| Formula | Space group | System | Method | Remark | Result | measured |
|---|---|---|---|---|---|---|
| monoclinic ordered In₀.₅Ga₀.₅P₀.₅Sb₀.₅ | Pm | biaxially strained by +1.5% in the (001) plane | LDA | - | density of states N(E) averaged over approximately E_F ± 0.2 eV 0.088 states/eV per atom | - |
| orthorhombic Ta₂O₅ | Cmmm | - | r2SCAN | doubtful: it includes the strain energy of another functional's geometry | ΔE_f -3.10 eV/atom | Ta2O5 (phase not stated): formation enthalpy -2062 kJ/mol |
| CdI2-type RhTe₂ | - | - | PBE+D3(BJ) | - | density of states N(E) averaged over approximately E_F ± 0.2 eV 0.537 states/eV per atom; ⟨v_F⟩ 6.645 10⁵ m/s; Drude ħω_p (rms average over x, y and z) 5.659 eV; Drude ħω_p (ab-plane component) 6.088 eV; ħω_p,c 4.685 eV; ⟨ρλ⟩ (orientational average) 11.80 10⁻¹⁶ Ω m² | - |
| rhombohedral As₂Se₃ | R-3m | - | PBE+D3 | - | average volume per atom 23.5 Å³ per atom | As2Se3 (P21/c): volume 25.93 Å³/atom (diffraction) |
| ScInN2 | R-3m | - | BLYP | - | calculated band gap E_g 1.99 eV | - |
| monoclinic ordered Ga₁.₅Al₀.₅O₃ | Cm | biaxially strained by +0.8% in the (001) plane | HSE06@PBE | - | calculated minimum direct energy gap 4.506 eV | Ga1.5Al0.5O3 (alloy, monoclinic beta, C2/m): band gap 5.15 eV (film, XPS energy loss onset) |
| tetragonal TiCaO₃ | P4mm | - | PBE | - | ρ 3.542 g/cm^3; nearest-neighbor distance averaged over all atoms 1.962 Å; unit-cell parameter a 3.770 Å; c lattice constant 4.483 Å; average Ca-site bond length (12 nearest neighbors) 2.811 Å | TiCaO3 (perovskite, orthorhombic (Pcmn), Pnma): density 4.0439 g/cm³ (298 K, X-ray diffraction) |
| cubic SnTiBa₂O₆ | Fm-3m | biaxially strained by +2.25% in the (110) plane | PW91 | - | calculated band gap E_g 2.35 eV | - |
| 3R-TaS2 | R3m | - | r²SCAN+D3(BJ) | - | unit-cell parameter a 3.321 Å; c lattice constant 18.30 Å; ρ 6.984 g/cm^3; nearest-neighbor distance averaged over all atoms 2.466 Å; minimum first-shell distance around Ta 2.466 Å; maximum first-shell bond length around tantalum 2.468 Å | a = 3.32, c = 17.9 Å (3R); TaS2 (hexagonal, P63/mmc): density 6.86 g/cm³ |
| 8H-ZnS | P63mc | +0.8% biaxial strain in the (0001) plane | r2SCAN | - | average electron effective mass 0.20 m_e | unstrained ZnS (phase not stated): electron mass 0.28 m_e (300 K) |
| monoclinic ZnCoS₂ | Cm | - | PBE | - | average volume per atom 19.2 Å³ per atom | - |
| cubic BaSnO3 | Pm-3m | +2.4% biaxial strain in the (110) plane | PET-OMAD-S (machine-learned potential) | without LO-TO splitting | maximum zone-center phonon frequency (no LO-TO splitting) 588 cm⁻¹ | BaSnO3 (cubic perovskite, Pm-3m): highest zone-centre phonon 723 cm⁻¹ (single crystal, LO3 mode, flux-grown, far-IR spectroscopy) |